| compound | space group | theory | result | lab value |
|---|---|---|---|---|
| CsAu₃S₂ | C2 | HSE06 with spin-orbit coupling | band gap with spin-orbit coupling in HSE06 3.54 eV; spin splitting at the valence edge in HSE06 26 meV; Rashba coefficient of the valence edge in HSE06 0.15 eV Å; share of the valence edge's spins on one axis in HSE06 77 %; overall share of the valence edge's spins on one axis in HSE06 77 %; spin splitting at the conduction edge in HSE06 69 meV | - |
| NaLuO₂ | I4₁/amd | HSE06 with spin-orbit coupling | band gap with spin-orbit coupling in HSE06 5.75 eV; spin splitting at the valence edge in HSE06 0.000 meV; Rashba coefficient of the valence edge in HSE06 0.00 eV Å; spin splitting at the conduction edge in HSE06 0.000 meV; Rashba coefficient of the conduction edge in HSE06 0.00 eV Å; valley splitting of the valence edge in HSE06 0.000 meV | - |
| cubic AlSb | - | HSE06 with spin-orbit coupling | band gap with spin-orbit coupling in HSE06 1.54 eV; split-off energy of the valence edge in HSE06 0.722 eV; spin splitting at the valence edge in HSE06 0.000 meV; spin splitting at the conduction edge in HSE06 1 meV; valley splitting of the valence edge in HSE06 0.000 meV; excess of the least direct gap over the band gap with spin-orbit coupling in HSE06 0.56 eV | band gap 1.65 eV (zincblende) |
| Mg₂GeTeBr₄ | P3̄m1 | HSE06 with spin-orbit coupling | band gap with spin-orbit coupling in HSE06 0.46 eV; spin splitting at the valence edge in HSE06 0.000 meV; Rashba coefficient of the valence edge in HSE06 0.00 eV Å; spin splitting at the conduction edge in HSE06 0.000 meV; Rashba coefficient of the conduction edge in HSE06 0.00 eV Å; valley splitting of the valence edge in HSE06 0.000 meV | - |
| BaPbSiO₃(SeO₃) | P1 | HSE06 with spin-orbit coupling | band gap with spin-orbit coupling in HSE06 4.62 eV; spin splitting at the valence edge in HSE06 3 meV; Rashba coefficient of the valence edge in HSE06 0.09 eV Å; share of the valence edge's spins on one axis in HSE06 99 %; overall share of the valence edge's spins on one axis in HSE06 99 %; spin splitting at the conduction edge in HSE06 42 meV | - |
| AgInTe2 | I-42d | HSE06 with spin-orbit coupling | band gap with spin-orbit coupling in HSE06 0.78 eV; split-off energy of the valence edge in HSE06 0.790 eV; spin splitting at the valence edge in HSE06 3 meV; Rashba coefficient of the valence edge in HSE06 0.22 eV Å; share of the valence edge's spins on one axis in HSE06 50 %; overall share of the valence edge's spins on one axis in HSE06 50 % | band gap 0.96 eV |
| SrCaPb | Pnma | HSE06 with spin-orbit coupling | band gap with spin-orbit coupling in HSE06 0.44 eV; spin splitting at the valence edge in HSE06 0.000 meV; Rashba coefficient of the valence edge in HSE06 0.00 eV Å; spin splitting at the conduction edge in HSE06 0.000 meV; Rashba coefficient of the conduction edge in HSE06 0.00 eV Å; valley splitting of the valence edge in HSE06 0.000 meV | - |
| Na₂InSb | Fm3̄m | HSE06 with spin-orbit coupling | band gap with spin-orbit coupling in HSE06 0.12 eV; spin splitting at the valence edge in HSE06 0.000 meV; Rashba coefficient of the valence edge in HSE06 0.00 eV Å; spin splitting at the conduction edge in HSE06 0.000 meV; Rashba coefficient of the conduction edge in HSE06 0.00 eV Å; valley splitting of the valence edge in HSE06 0.000 meV | - |
| InAlP₂ | Pna2₁ | HSE06 with spin-orbit coupling | band gap with spin-orbit coupling in HSE06 2.50 eV; split-off energy of the valence edge in HSE06 0.087 eV; spin splitting at the valence edge in HSE06 0.000 meV; Rashba coefficient of the valence edge in HSE06 0.01 eV Å; spin splitting at the conduction edge in HSE06 4 meV; valley splitting of the valence edge in HSE06 0.000 meV | Al0.5In0.5P (alloy, F-43m): smallest direct gap 2.69 eV (film, 5 K) |
| SrCaSn | Pnma | HSE06 with spin-orbit coupling | band gap with spin-orbit coupling in HSE06 0.64 eV; spin splitting at the valence edge in HSE06 0.000 meV; Rashba coefficient of the valence edge in HSE06 0.00 eV Å; spin splitting at the conduction edge in HSE06 0.000 meV; Rashba coefficient of the conduction edge in HSE06 0.00 eV Å; valley splitting of the valence edge in HSE06 0.000 meV | - |
| Si₉Sb | R3m | HSE06 with spin-orbit coupling | band gap with spin-orbit coupling in HSE06 0.80 eV; spin splitting at the valence edge in HSE06 0.000 meV; Rashba coefficient of the valence edge in HSE06 0.00 eV Å; spin splitting at the conduction edge in HSE06 1 meV; valley splitting of the valence edge in HSE06 0.000 meV; excess of the least direct gap over the band gap with spin-orbit coupling in HSE06 0.90 eV | - |